At the PET-OMat-S (machine-learned potential) level, GaSb shows a bulk modulus of 46 GPa. Experimentally, GaSb (F-43m) has a bulk modulus of 56.1 GPa (4-coordinated). According to PET-OMat-S (machine-learned potential), hexagonal Sc₇V in P-6m2 has a bulk modulus of 55 GPa. According to SevenNet-0+D3(BJ) (machine-learned potential), NaBiHf2O6 in P4/mmm has a bulk modulus of 169 GPa. At the DFT-PBEsol level, hexagonal Ge₂Pt₆Si in P-6 shows a bulk modulus of 214 GPa. According to DFT (LDA), Nb has a bulk modulus of 191 GPa. As measured, it has a bulk modulus of 170 GPa. According to MACE-MPA-0 (machine-learned potential), cubic Ge₂Lu₂O₇ has a bulk modulus of 206 GPa. According to DFT-PBE, L12 Ni₃Pd in Pm-3m has a bulk modulus of 185 GPa. At the DFT (r2SCAN) level, cubic Cr in Im-3m shows a bulk modulus of 287 GPa. When it is measured, the bulk modulus is 161.87 GPa (cubic, 298 K). At the PET-MAD-S 1.6 (machine-learned potential) level, trigonal AgBaF₆Ga in P312 shows a bulk modulus of 55 GPa. According to DFT (r2SCAN), cubic GeRu in Pm-3m has a bulk modulus of 240 GPa. According to DFT (r2SCAN), trigonal Mg₃SSeTe in P3m1 has a bulk modulus of 47 GPa. At the DFT-PBEsol level, tetragonal C₂HfW in P4/mmm shows a bulk modulus of 321 GPa. According to DFT-PBEsol, CuAu-ordered Ga2AsP in P-4m2 has a bulk modulus of 77 GPa. At the MACE-MPA-0 (machine-learned potential) level, trigonal Al₂BiO₆Y in P-3m1 shows a bulk modulus of 166 GPa. According to PET-OMat-S (machine-learned potential), orthorhombic ordered AlP₀.₃₇₅As₀.₆₂₅ in Amm2 has a bulk modulus of 72 GPa. At the DFT-PBEsol level, Cu2InAlO4 in P-3m1 (remark: doubtful) shows a bulk modulus of 151 GPa.